Calculated properties

La$_{5}$Ag$_{4}$Cd (P4/mmm), (001) biaxial strain, ε = +2%
functional: vdW-DF-cx
DOS near E$_{F}$ (about ±0.2 eV): 1.147 states/eV per atom

LuCu3P2 (P-3m1)
functional: HSE
remark: without LO-TO splitting
maximum zone-center phonon frequency (no LO-TO splitting): 295 cm-1

RbAlP (C2/m)
functional: HSE
theoretical band gap: 1.21 eV

Zr2S (P63/mmc), at 10 GPa
functional: HSE
DOS near E$_{F}$ (about ±0.2 eV): 0.291 states/eV per atom

Mn$_{2}$Pt$_{3}$Ni$_{3}$ (P1)
functional: GGA-PBEsol
unit-cell parameter a: 2.659 Å
unit-cell edge length b: 4.578 Å
cell length c: 8.505 Å
crystal density: 14.19 g/cm^3
nearest-neighbor distance averaged over all atoms: 2.485 Å

ZnAs$_{2}$Te (R3m), under biaxial strain of +1% in the (0001) plane, other dimensions fixed
functional: LC-ωPBE
remark: doubtful: the step to a band edge, which was taken from another method's bands, may not hold here
theoretical band gap: 4.55 eV

Rb2MnBr4 (I4/mmm), on the lattice of Rb2MnCl4
functional: rSCAN
maximum local spin moment: 4.380 μB

HgBe$_{2}$SeTe$_{2}$ (C222)
functional: r²SCAN
DOS near E$_{F}$ (about ±0.2 eV): 0.018 states/eV per atom

ZnLi$_{2}$SiTe$_{4}$ (I$\bar{4}$2m)
functional: GGA-PBEsol
min. optical phonon freq. at Γ (imag. as negative): 47.68 cm-1

MgMn$_{2}$Rh$_{3}$ (P4/mmm)
functional: PET-OMat-S (machine-learned potential)
min. optical phonon freq. at Γ (imag. as negative): 103.3 cm-1

Co$_{2}$FePd (P4/nmm)
functional: MS1
remark: doubtful: it includes the strain energy of another functional's geometry
E$_{f}$: -0.18 eV atom⁻¹

Ir6LiAl5 (Cmmm)
functional: MS-B86bl
theoretical band gap: 0.00 eV

Pt7Ag4 (C2/m)
functional: r²SCAN
DOS near E$_{F}$ (about ±0.4 eV): 0.715 states/eV per atom

FeAl (Pm$\bar{3}$m), ε = +2% along [110], all other strain components zero
functional: MS0
remark: doubtful: the cells may be in different spin or electronic states, so their differences needn't come from the stated change
DOS near E$_{F}$ (about ±0.2 eV): 0.450 states/eV per atom
average v$_{F}$: 3.995 10⁵ m/s
spin polarization ratio near the Fermi energy: -63.60 %
maximum local spin moment: 0.769 μB
strain energy: -52.53 meV atom⁻¹
σ (uniaxial, tension positive): -3.896 GPa
observed: unstrained FeAl (Pm-3m): ordered moment = 0 μB (for Fe)

Hf$_{4}$Pt$_{4}$Zn$_{3}$Cd (P$\bar{1}$)
functional: AM05
theoretical band gap: 0.00 eV

BaNdPt4 (F-43m)
functional: PBEsol+SOC
DOS near E$_{F}$ (about ±0.2 eV): 1.489 states/eV per atom
maximum local spin moment: 3.073 μB
highest atom-resolved orbital moment m$_{L}$ in absolute value: 2.337 μB